Computed values

According to r2SCAN+rVV10, MnFeNi2Sb2 (P-4m2) has an atomic volume of 16.7 Å3/atom.

At the GGA-PBE level, Cs3NaTe (Pnma) shows an atomic volume of 71.5 Å3/atom.

At the r2SCAN+U level, Ba3Fe3O7 (P4/mmm) shows an atomic volume of 16.1 Å3/atom.

According to r2SCAN+U+rVV10, FeCl3 (Pnnm) has an atomic volume of 21.5 Å3/atom. In experiments on FeCl3 (R-3), the volume is 23.12 Å³/atom (diffraction).

At the r2SCAN+rVV10 level, Li3VS4 (I-42m) shows an atomic volume of 20.2 Å3/atom.

According to r2SCAN+U+rVV10, Fe2O3·H2O (P2/c) has an atomic volume of 8.9 Å3/atom. Experiment gives FeHO2 (Cmc21) a volume of 9.32 Å³/atom (diffraction).

According to r2SCAN+U+rVV10, CaMn2O4 (Cmcm) has an atomic volume of 10.6 Å3/atom. Experiment gives CaMn2O4 (Pbcm) a volume of 10.84 Å³/atom (280 K, diffraction).

According to r2SCAN+rVV10, KScH2As2O8 (C2/c) has an atomic volume of 13.5 Å3/atom. Experiment gives it a volume of 13.69 Å³/atom (293 K, diffraction).